First-principles data

r2SCAN+D3(BJ) predicts that triclinic C10H12N2O8S2 [P-1] (under 0.5 GPa) (remark: without LO-TO splitting) has a highest zone-center phonon of 3266 cm⁻¹. DFT (LDA) gives β-indium monoselenide (remark: without LO-TO splitting) a highest zone-center phonon of 231 cm⁻¹. Experimentally, it has a highest zone-centre phonon of 227 cm⁻¹ (micro-Raman at room temperature). DFT-PBEsol gives hexagonal Au2Lu [P6/mmm] (remark: without LO-TO splitting) a highest zone-center phonon of 157 cm⁻¹. SevenNet-0 (machine-learned potential) gives BaSb3 [P21/c] (remark: without LO-TO splitting) a highest zone-center phonon of 126 cm⁻¹. DFT-HSE06 predicts that orthorhombic Au4MgTi [Cmmm] (remark: without LO-TO splitting) has a highest zone-center phonon of 263 cm⁻¹. PET-OMAD-S (machine-learned potential) gives orthorhombic PSb3Zn2 [Cmc21] (remark: without LO-TO splitting) a highest zone-center phonon of 304 cm⁻¹. DFT-PBEsol predicts that rhombohedral AlO6ScY2 [R-3] (ε = +1.6% along [0001], all other strain components zero) (remark: without LO-TO splitting) has a highest zone-center phonon of 699 cm⁻¹. DFT-PBEsol predicts that monoclinic Ca2I2O2Zn [C2/m] (remark: without LO-TO splitting) has a highest zone-center phonon of 625 cm⁻¹. DFT-PBEsol predicts that Pt2NiSn [P4/mmm] (remark: without LO-TO splitting) has a highest zone-center phonon of 199 cm⁻¹. rev-vdW-DF2 predicts that hexagonal antimony selenoiodide (SbSeI) [P63mc] (remark: without LO-TO splitting) has a highest zone-center phonon of 198 cm⁻¹. In the lab, SbSeI (Pnma) shows a highest zone-centre phonon of 206 cm⁻¹ (film, Raman scattering). PET-OMat-S (machine-learned potential) predicts that monoclinic Ag3F7V [Cm] (remark: without LO-TO splitting) has a highest zone-center phonon of 579 cm⁻¹. MACE-MPA-0 (machine-learned potential) gives orthorhombic As3Ga2In3Sb2 [Imm2] (remark: without LO-TO splitting) a highest zone-center phonon of 217 cm⁻¹. PET-OMat-S (machine-learned potential) gives Pt2NiTi3 [R3m] (remark: without LO-TO splitting) a highest zone-center phonon of 286 cm⁻¹. r2SCAN+D3(BJ) predicts that monoclinic C10H4N4S4 [P21/c] (remark: without LO-TO splitting) has a highest zone-center phonon of 3241 cm⁻¹. DFT-PBEsol predicts that Sn5Si3 [P-4m2] (remark: without LO-TO splitting) has a highest zone-center phonon of 381 cm⁻¹. MACE-MPA-0 (machine-learned potential) predicts that monoclinic AgCu5 [P2/m] (remark: without LO-TO splitting) has a highest zone-center phonon of 234 cm⁻¹. DFT-HSE06 gives tetragonal GaHfNbTi [P4mm] (remark: without LO-TO splitting) a highest zone-center phonon of 258 cm⁻¹. PET-MAD-S 1.6 (machine-learned potential) gives BeCu2SiTeSe3 [P1] (remark: without LO-TO splitting) a highest zone-center phonon of 464 cm⁻¹. PET-OMat-S (machine-learned potential) predicts that tetragonal Co3GeTe4 [I-42m] (remark: without LO-TO splitting) has a highest zone-center phonon of 239 cm⁻¹. DFT-PBEsol gives tetragonal Fe2MnTi [P4/mmm] (remark: without LO-TO splitting) a highest zone-center phonon of 314 cm⁻¹. PET-OMat-S (machine-learned potential) gives orthorhombic Ni5Ta3 [Cmmm] (remark: without LO-TO splitting) a highest zone-center phonon of 229 cm⁻¹. PET-OMat-S (machine-learned potential) predicts that Hf5ScRh4 [P4/mmm] (remark: without LO-TO splitting) has a highest zone-center phonon of 195 cm⁻¹. DFT-PBEsol predicts that orthorhombic RbTe [Pbam] (ε = +2.4% along [100], all other strain components zero) (remark: without LO-TO splitting) has a highest zone-center phonon of 158 cm⁻¹. MACE-MPA-0 (machine-learned potential) gives monoclinic Ca2SrTe4Y [P2/m] (remark: without LO-TO splitting) a highest zone-center phonon of 167 cm⁻¹. SevenNet-0 (machine-learned potential) predicts that Cs2TlAs [Amm2] (remark: doubtful: it relaxed to a cell whose proportions differ from the given one's by over 8%; without LO-TO splitting) has a highest zone-center phonon of 134 cm⁻¹. GFN1-xTB (tight binding) gives tetragonal Al4As4GaSb [I-4m2] (remark: without LO-TO splitting) a highest zone-center phonon of 379 cm⁻¹. MACE-MPA-0 (machine-learned potential) predicts that tetragonal Au2Cu2HfIn2Ti [I-4] (remark: without LO-TO splitting) has a highest zone-center phonon of 168 cm⁻¹. PET-OMat-S (machine-learned potential) predicts that orthorhombic Al2CoNi [Pmma] (remark: without LO-TO splitting) has a highest zone-center phonon of 364 cm⁻¹. DFT-PBEsol predicts that orthorhombic CoMo5Ti2 [Pmmm] (remark: without LO-TO splitting) has a highest zone-center phonon of 308 cm⁻¹. DFT-HSE06 gives rhombohedral AlGd2Rh3 [R-3m] (remark: without LO-TO splitting) a highest zone-center phonon of 357 cm⁻¹. SevenNet-0 (machine-learned potential) gives rhombohedral AsInPbSe [R3m] (remark: without LO-TO splitting) a highest zone-center phonon of 186 cm⁻¹. PET-OMat-S (machine-learned potential) predicts that hcp titanium (remark: without LO-TO splitting) has a highest zone-center phonon of 241 cm⁻¹.